Simulation summary

L12 TiZn3 [Pm-3m] / MACE-MPA-0 (machine-learned potential) / mean atomic volume: 15.2 Å³ per atom; vs lab value: volume = 15.20 Å³/atom (diffraction)
cadmium mercury zirconium sulfide (CdHgZr2S6) [R32, no. 155], (0001) in-plane biaxial strain of -0.8% / PET-OMAD-S (machine-learned potential) / mean atomic volume: 21.9 Å³ per atom
Sr5Ni2Cr3O14 [C2/m] / PBE+U / mean atomic volume: 13.3 Å³ per atom
CuScSTe [Pmm2, no. 25], -1% strain applied along the [001] axis / rSCAN / mean atomic volume: 21.5 Å³ per atom
scandium nitride (ScN) [P63/mmc, no. 194] / MACE-MPA-0 (machine-learned potential) / mean atomic volume: 13.4 Å³ per atom; vs lab value: ScN (Fm-3m): volume = 10.94 Å³/atom (diffraction)
B2 ScCd [Pm-3m] / SevenNet-0 (machine-learned potential) / mean atomic volume: 22.3 Å³ per atom
Ta2NbGe3Si3 [C2], +1% uniaxial strain along [100] / PET-OMat-S (machine-learned potential) / mean atomic volume: 15.7 Å³ per atom
aluminum strontium vanadium oxide (AlSr2VO6) [P4/mmm, no. 123] / DFT (PBE) / mean atomic volume: 11.4 Å³ per atom
TaWMo intermetallic [Fmm2, no. 42], -3% strain applied along the [100] axis / EAM (force field) / mean atomic volume: 16.2 Å³ per atom
indium gallium scandium nitride (In4GaScN6) [Cm, no. 8] / DFT (PBEsol) / mean atomic volume: 14.4 Å³ per atom
copper tin zinc oxide (CuSn2ZnO4) [Imm2, no. 44], under 3 GPa / rev-vdW-DF2 / mean atomic volume: 15.5 Å³ per atom
xenotime-type LuPO4 / DFT (PBEsol) / mean atomic volume: 11.5 Å³ per atom; vs lab value: volume = 11.40 Å³/atom (diffraction)
tungsten vanadium sulfide (WVS4) [P-6m2, no. 187], +0.5% strain applied along the [1-100] axis / PBE+D3(BJ) / mean atomic volume: 17.0 Å³ per atom
Ni3AgCu2Bi2 intermetallic [Pmm2, no. 25] / DFT (PBE) / mean atomic volume: 16.3 Å³ per atom
GeSi2N4 [Imma, no. 74], (001) in-plane biaxial strain of +1.6% / GFN1-xTB (tight binding) / mean atomic volume: 9.6 Å³ per atom
Cu7Al2Ga2 intermetallic [P-6m2, no. 187] / MACE-MPA-0 (machine-learned potential) / mean atomic volume: 13.6 Å³ per atom
scandium lutetium aluminum oxide (ScLuAl2O6) [P21/c, no. 14], under 6 GPa / r2SCAN meta-GGA / mean atomic volume: 10.7 Å³ per atom
cubic perovskite CsHgF3 [Pm-3m] / DFT (PBEsol) / mean atomic volume: 19.2 Å³ per atom; vs lab value: volume = 19.09 Å³/atom (diffraction)
alpha-AlNaO2 / PBE+D3 / mean atomic volume: 9.5 Å³ per atom
C54 TiSi2 [Fddd] / r2SCAN meta-GGA / mean atomic volume: 14.0 Å³ per atom; vs lab value: volume = 14.14 Å³/atom (diffraction)
Cd3Zn5 intermetallic [Pmm2, no. 25], under 9 GPa / DFT (PBEsol) / mean atomic volume: 15.2 Å³ per atom
laitakarite (Bi4Se3), (0001) in-plane biaxial strain of +0.8% / GFN1-xTB (tight binding) / mean atomic volume: 27.6 Å³ per atom; vs lab value: unstrained Bi4Se3 (R-3m): volume = 30.08 Å³/atom (diffraction)
Pb3HfTi2S9 [Cmmm] / r2SCAN meta-GGA / mean atomic volume: 23.1 Å³ per atom
Sr2Pd5Cd5 [P-6m2], -1.2% biaxial strain in the (0001) plane / PET-OMAD-S (machine-learned potential) / mean atomic volume: 20.4 Å³ per atom
scandium aluminum nitride (ScAlN2) [P4/mmm, no. 123], (001) in-plane biaxial strain of -1% / DFT (PBE) / mean atomic volume: 10.1 Å³ per atom
ReZn intermetallic [Pm-3m, no. 221] / r2SCAN meta-GGA / mean atomic volume: 13.8 Å³ per atom
IrPtGe2 [Pmn21], at 6 GPa / PET-OMat-S (machine-learned potential) / mean atomic volume: 15.8 Å³ per atom
MnPt5Ni6 [P4/mmm], -1% biaxial strain in the (001) plane / DFT (PBEsol) / mean atomic volume: 12.6 Å³ per atom
GeSe [P63mc, no. 186], under 2 GPa / DFT (PBE) / mean atomic volume: 27.5 Å³ per atom; vs lab value: GeSe (Pnma) at ambient pressure: volume = 22.57 Å³/atom (diffraction)
PdAu4Cu3Sn4 intermetallic [C2/m, no. 12], +1.6% strain applied along the [010] axis / PET-OMAD-S (machine-learned potential) / mean atomic volume: 17.9 Å³ per atom
CoNiAl5 [Cm] / DFT (PBE) / mean atomic volume: 13.9 Å³ per atom
L12-ordered PtFe3, (001) in-plane biaxial strain of +2.4% / MACE-MPA-0 (machine-learned potential) / mean atomic volume: 13.1 Å³ per atom; vs lab value: unstrained PtFe3 (Pm-3m): volume = 14.49 Å³/atom (diffraction)